AgHg₂InS₄ in I4̄2m, tetragonal was studied in PET-MAD-S 1.6 (machine-learned potential), where its average volume per atom equals 25 Å^3/atom.

YLuHgO2 in I4mm (on the lattice of YLuAgO2) was studied in optPBE-vdW, where its DOS near EF (about ±0.2 eV) equals 0.222 states/eV per atom.

Within HSE, Mg2PbGeP4 in I-4 is found to have an E_f of -0.3 eV atom⁻¹.

Within r²SCAN, Zr2TiNbN4 in I4/mmm is found to have an average volume per atom of 11 Å^3/atom.

ZnCN₂ (zinc carbodiimide) in R3̄m, rhombohedral was studied in r²SCAN, where its lattice thermal conductivity at 300 K, averaged over x, y and z equals 4.834 W/(m·K), its phonon thermal conductivity perpendicular to the c-axis at 300 K equals 4.037 W/(m·K), its lattice thermal conductivity parallel to c (300 K) equals 6.430 W/(m·K) and its κl,avg (300 K, no isotope scattering) equals 4.867 W/(m·K).

Within GGA-PBEsol, BePbS2 in C2/m is found to have an average volume per atom of 20 Å^3/atom.

InGaAlSb3 in Cc was studied in PET-MAD-S 1.6 (machine-learned potential), where its softest optical mode frequency at q = 0 (negative if unstable) equals 39.42 cm^-1.

MnP-type tungsten monophosphide (uniaxial [100] strain of +2%) was studied in HSE, where its DOS near EF (about ±0.2 eV) equals 0.291 states/eV per atom.

Within SevenNet-l3i5 (machine-learned potential), RbMg₂BO₃Br₂ in R32, rhombohedral is found to have an E_f of -2.3 eV atom⁻¹.

TaRhPdAg in Pmmm was studied in TPSS, where its DOS near EF (about ±0.2 eV) equals 1.085 states/eV per atom and its mean carrier speed at the Fermi energy equals 2.722 10⁵ m/s.

Within optPBE-vdW, Sn₂ZrS₄Se₂ in P3m1, trigonal is found to have an E_f of -0.8 eV atom⁻¹.

ScAlN2 in P3m1 was studied in WC, where its calculated min. direct gap equals 3.103 eV.

ZnInAlS₄ in I4̄, tetragonal ((100) in-plane biaxial strain of -3%) was studied in HSE, where its calculated bandgap equals 3.2 eV.

Within PET-MAD-S 1.6 (machine-learned potential), stannite Cu₂CdSiTe₄ (uniaxial [100] strain of -1%) is found to have an average volume per atom of 28 Å^3/atom.

In the lab, GeO2 (P42/mnm) shows a volume of 9.23 Å³/atom (diffraction). GeO₂ (germanium(IV) oxide) in Pna2₁, orthorhombic was studied in GGA-PBEsol (remark: doubtful: two programs disagree under PBEsol), where its average volume per atom equals 16 Å^3/atom.

SrCuTeF in P4/nmm, tetragonal (uniaxial [100] strain of +1.2%) was studied in r²SCAN, where its strain energy equals 0.796 meV per atom and its σ (uniaxial, tension positive) equals 1.026 GPa.